Calculated properties

1. HgZn3Se2Te2 (No. 156), -1.5% biaxial strain in the (0001) plane: PBE lattice parameter a 4.217 Å, unit-cell parameter c 14.35 Å, density 6.084 g/cm³, average nearest-neighbor distance ⟨dNN⟩ 2.580 Å, distance from tellurium to the closest atom in its first coordination shell 2.626 Å, maximum first-shell Te–neighbour separation r_max 2.798 Å
2. ScGaO3 (scandium gallium oxide) (No. 62): PBE lattice parameter a 5.370 Å, unit-cell parameter b 7.628 Å, unit-cell parameter c 5.056 Å, density 5.218 g/cm³, average nearest-neighbor distance ⟨dNN⟩ 2.002 Å, distance from gallium to the closest atom in its first coordination shell 1.962 Å
3. BaLaCo2O6 (P4/mmm), +1% biaxial strain in the (001) plane: PBEsol lattice parameter a 3.888 Å, unit-cell parameter c 7.493 Å, density 7.183 g/cm³, average nearest-neighbor distance ⟨dNN⟩ 2.063 Å, distance from barium to the closest atom in its first coordination shell 2.750 Å, maximum first-shell Ba–neighbour separation r_max 2.802 Å; vs lab value: unstrained BaLaCo2O6 (P4/mmm): a = 3.9, c = 7.716 Å (X-ray powder diffraction)
4. InSb-I: r2SCAN lattice parameter a 6.558 Å, density 5.571 g/cm³, average nearest-neighbor distance ⟨dNN⟩ 2.840 Å, distance from antimony to the closest atom in its first coordination shell 2.840 Å, maximum first-shell Sb–neighbour separation r_max 2.840 Å; vs lab value: a = 6.48 Å (cubic), density 5.78 g/cm³ (cubic)
5. SnSi2 (tin silicide) (No. 8), +1.2% uniaxial strain along [100]: PBEsol lattice parameter a 15.37 Å, unit-cell parameter b 4.078 Å, unit-cell parameter c 9.745 Å, density 3.956 g/cm³, average nearest-neighbor distance ⟨dNN⟩ 2.437 Å, distance from silicon to the closest atom in its first coordination shell 2.336 Å
6. MgCo3O4 (P2/m), -1.2% uniaxial strain along [010]: PBEsol lattice parameter a 3.044 Å, unit-cell parameter b 2.828 Å, unit-cell parameter c 8.299 Å, density 6.187 g/cm³, average nearest-neighbor distance ⟨dNN⟩ 2.054 Å, distance from magnesium to the closest atom in its first coordination shell 2.078 Å
7. Pd3Au3Sn2 intermetallic (No. 25), at 4 GPa: r2SCAN lattice parameter a 4.665 Å, unit-cell parameter b 5.885 Å, unit-cell parameter c 4.940 Å, density 14.05 g/cm³, average nearest-neighbor distance ⟨dNN⟩ 2.818 Å, distance from gold to the closest atom in its first coordination shell 2.798 Å
8. CdMg3S3Te (No. 156), +2% biaxial strain in the (0001) plane: r2SCAN lattice parameter a 4.270 Å, unit-cell parameter c 13.35 Å, density 3.223 g/cm³, average nearest-neighbor distance ⟨dNN⟩ 2.517 Å, distance from sulfur to the closest atom in its first coordination shell 2.445 Å, maximum first-shell S–neighbour separation r_max 2.577 Å
9. NaFeMnO4 (Imma), +0.75% uniaxial strain along [001]: PBE lattice parameter a 5.922 Å, unit-cell parameter b 6.090 Å, unit-cell parameter c 8.845 Å, density 4.119 g/cm³, average nearest-neighbor distance ⟨dNN⟩ 1.978 Å, distance from sodium to the closest atom in its first coordination shell 2.153 Å
10. Hf3Zr2C5 (hafnium zirconium carbide) (No. 166): PBEsol lattice parameter a 3.275 Å, unit-cell parameter c 40.11 Å, density 10.40 g/cm³, average nearest-neighbor distance ⟨dNN⟩ 2.313 Å, distance from hafnium to the closest atom in its first coordination shell 2.305 Å, maximum first-shell Hf–neighbour separation r_max 2.309 Å
11. HfAsI (No. 156): PBE+D3(BJ) lattice parameter a 3.855 Å, unit-cell parameter c 6.356 Å, density 7.721 g/cm³, average nearest-neighbor distance ⟨dNN⟩ 2.735 Å, distance from arsenic to the closest atom in its first coordination shell 2.597 Å, maximum first-shell As–neighbour separation r_max 2.597 Å
12. Pt3NiAl4 intermetallic (No. 146), -0.5% biaxial strain in the (0001) plane: PBEsol lattice parameter a 6.772 Å, unit-cell parameter c 8.353 Å, density 11.29 g/cm³, average nearest-neighbor distance ⟨dNN⟩ 2.505 Å, distance from nickel to the closest atom in its first coordination shell 2.508 Å, maximum first-shell Ni–neighbour separation r_max 2.596 Å
13. MnVAsSb (No. 156), at 6 GPa: PBEsol lattice parameter a 3.534 Å, unit-cell parameter c 5.955 Å, density 7.802 g/cm³, average nearest-neighbor distance ⟨dNN⟩ 2.470 Å, distance from antimony to the closest atom in its first coordination shell 2.570 Å, maximum first-shell Sb–neighbour separation r_max 2.648 Å
14. LaYSc2O6 (lanthanum yttrium scandium oxide) (No. 164), -1% biaxial strain in the (0001) plane: r2SCAN lattice parameter a 3.628 Å, unit-cell parameter c 12.45 Å, density 4.841 g/cm³, average nearest-neighbor distance ⟨dNN⟩ 2.118 Å, distance from yttrium to the closest atom in its first coordination shell 2.310 Å, maximum first-shell Y–neighbour separation r_max 2.310 Å
15. AuInO3 (C2/c), -2% biaxial strain in the (010) plane: PBE lattice parameter a 4.022 Å, unit-cell parameter b 11.02 Å, unit-cell parameter c 6.546 Å, density 8.638 g/cm³, distance from indium to the closest atom in its first coordination shell 2.161 Å, maximum first-shell In–neighbour separation r_max 2.360 Å
16. Cd2STe (No. 160), +2% uniaxial strain along [1-100]: PBEsol lattice parameter a 4.409 Å, unit-cell parameter c 42.60 Å, density 5.421 g/cm³, average nearest-neighbor distance ⟨dNN⟩ 2.624 Å, distance from cadmium to the closest atom in its first coordination shell 2.518 Å, maximum first-shell Cd–neighbour separation r_max 2.811 Å
17. Ni3Al intermetallic (No. 225): PBE lattice parameter a 5.672 Å, density 7.390 g/cm³, average nearest-neighbor distance ⟨dNN⟩ 2.456 Å; vs lab value: Ni3Al (Pm-3m): density 7.5 g/cm³
18. TaNbC2 (P-6m2): PBE lattice parameter a 3.712 Å, unit-cell parameter c 4.425 Å, density 9.367 g/cm³, average nearest-neighbor distance ⟨dNN⟩ 2.143 Å, distance from carbon to the closest atom in its first coordination shell 2.143 Å, maximum first-shell C–neighbour separation r_max 2.213 Å
19. H4MnO2BrCl (Cm): PBE lattice parameter a 8.388 Å, unit-cell parameter b 8.827 Å, unit-cell parameter c 3.857 Å, density 2.494 g/cm³, average nearest-neighbor distance ⟨dNN⟩ 1.410 Å, ∠(a, c) of the conventional cell 105.8 degrees
20. CsPt2Se3 (cesium platinum selenide) (No. 166): PBE lattice parameter a 7.552 Å, unit-cell parameter c 21.84 Å, density 7.020 g/cm³, average nearest-neighbor distance ⟨dNN⟩ 2.676 Å, distance from platinum to the closest atom in its first coordination shell 2.476 Å, maximum first-shell Pt–neighbour separation r_max 2.550 Å
21. LuYOsMg intermetallic (No. 216): PBEsol lattice parameter a 6.913 Å, density 9.617 g/cm³, average nearest-neighbor distance ⟨dNN⟩ 2.994 Å, distance from osmium to the closest atom in its first coordination shell 2.994 Å, maximum first-shell Os–neighbour separation r_max 2.994 Å
22. TaSe2 (tantalum selenide), 2D sheet: PBE lattice parameter a 3.470 Å, average nearest-neighbor distance ⟨dNN⟩ 2.613 Å, thickness excluding van der Waals radii 3.356 Å
23. CuGaSTe (No. 24), -1.6% biaxial strain in the (010) plane: PBE lattice parameter a 5.617 Å, unit-cell parameter b 5.871 Å, unit-cell parameter c 11.24 Å, density 5.248 g/cm³, average nearest-neighbor distance ⟨dNN⟩ 2.411 Å, distance from tellurium to the closest atom in its first coordination shell 2.586 Å
24. KNaFeF4 (I4mm): PBEsol lattice parameter a 4.132 Å, unit-cell parameter c 12.10 Å, density 3.119 g/cm³, average nearest-neighbor distance ⟨dNN⟩ 2.118 Å, distance from sodium to the closest atom in its first coordination shell 2.370 Å, maximum first-shell Na–neighbour separation r_max 2.933 Å